hcp Al in P6_3/mmc by SevenNet-0 (machine-learned potential) -> atomic volume 16 Å³ per atom [experimental value: Al (Fm-3m): volume = 16.41 Å³/atom (diffraction)]
orthorhombic InGa3P4 in Pmm2 by PET-MAD-S 1.6+D3(BJ) (machine-learned potential) -> atomic volume 21 Å³ per atom
monoclinic RbLiI2O6 in Pm by DFT-r2SCAN -> atomic volume 20 Å³ per atom
tetragonal La2MgZnN in P4/mmm, at 4.5 GPa by rMS-RPBEl -> atomic volume 21 Å³ per atom
hexagonal BaRu in P6_3/mmc by DFT (LDA) -> atomic volume 28 Å³ per atom
Tl3TeCl in C2/m by DFT (LDA) -> atomic volume 32 Å³ per atom
trigonal In2Ga2STe3 in P3m1 by HSE06+D3(BJ) -> atomic volume 29 Å³ per atom
monoclinic NaIn2GaI4 in P2/m, +1.5% uniaxial strain along [001] by TM (remark: doubtful: the differences between the cells may be largely numerical noise or rounding) -> atomic volume 37 Å³ per atom
MgZrIrAl in F-43m by PET-OMAD-S (machine-learned potential) -> atomic volume 16 Å³ per atom
HfSnO4 in Cmmm by DFT-PBEsol -> atomic volume 12 Å³ per atom
rhombohedral RhAl3S6 in R-3, +1.6% uniaxial strain along [0001] by PET-OMat-S (machine-learned potential) -> atomic volume 18 Å³ per atom
CdO in Fm-3m, -0.8% biaxial strain in the (001) plane by PET-OMAD-S (machine-learned potential) -> atomic volume 13 Å³ per atom [experimental value: unstrained CdO (Fm-3m): volume = 12.94 Å³/atom (diffraction)]
Th3N4 in R-3m by PET-OMat-S (machine-learned potential) -> atomic volume 17 Å³ per atom [experimental value: volume = 16.94 Å³/atom (diffraction)]
wolframite-type ScNbO4 by DFT-r2SCAN -> atomic volume 12 Å³ per atom
tetragonal Zr2PtH2 in I4/mmm by DFT-r2SCAN -> atomic volume 13 Å³ per atom
tetragonal FeGa2Te4 in P-42m by SCAN+rVV10 (remark: not the ground state) -> atomic volume 30 Å³ per atom